Computed values

Q: What does r2SCAN give for a sheet of Sn3ZnO4 in Amm2 (2 layers)?
A: The hole mass (harmonic mean over directions) is 1.004 m_e.

Q: What does r2SCAN give for neutral antisite Ti on the In sublattice (TiIn) in TiRuRhIn in F-43m, cubic (32-atom cell)?
A: The density of states within about 0.4 eV of the Fermi level is 0.411 states/eV per atom.

Task: estimate the PBEsol result for Hf2MnO3 in P-62c, hexagonal.
Answer: volume 11.8 Å³/atom

Q: What does PBEsol give for Au3Sb2(010) in Pbam, orthorhombic (4.2 Å film)?
A: The surface energy is 0.41 J/m2.

Q: What does HSE06 give for the neutral In vacancy (VIn) (site 1 of 2) in In4GaB2As7 in Imm2, orthorhombic (28-atom cell)?
A: The calculated gap between filled and empty levels is 0.000 eV.

Task: estimate the r2SCAN+SOC result for the (110) surface of Ba2SrSeO6 in Fm-3m (8.8 Å film) (remark: doubtful: it includes the strain energy of another functional's geometry).
Answer: surface energy 1.27 J/m2

When HgTl (Pm-3m) is measured, the volume is 25.64 Å³/atom (diffraction).
Task: estimate the SG4 result for HgTl in Pm-3m.
Answer: volume 26.2 Å³/atom

Q: What does HSE06+D3 give for an As-on-C substitution (AsC) (next to 3 H) in H6NC2OCl in P21/m, monoclinic (1 in 8)?
A: The lattice constant a is 5.900 Å, the lattice constant b is 6.369 Å, the lattice constant c is 6.350 Å, the mean distance from the doped site to its 3 nearest neighbours is 1.510 Å and the change in volume per atom is 5.235 %.

Task: estimate the HSEsol result for a Cl-on-O substitution (ClO) (next to 4 La) in pyrochlore La2Ir2O7 (1 in 28).
Answer: density of states within about 0.4 eV of the Fermi level 0.274 states/eV per atom

Q: What does HSE06 give for a Bi-on-Te substitution (BiTe) in ordered ZnSe0.75Te0.25 in Amm2, orthorhombic (1 in 4) (remark: doubtful)?
A: The calculated widest gap near the Fermi level is 0.454 eV.

Task: estimate the optB88-vdW result for an In-on-Si substitution (InSi) (site 1 of 2) in kyanite (Al2SiO5) in P-1, triclinic (1 in 4).
Answer: net spin moment of the cell 1 μB and largest spin moment on one atom 0.366 μB

Task: estimate the BEEF-vdW result for a Hg-on-Al substitution (HgAl) (site 1 of 2) in Al4Zr2C5 in R-3m, rhombohedral (8.33% Hg).
Answer: density of states within about 0.4 eV of the Fermi level 0.223 states/eV per atom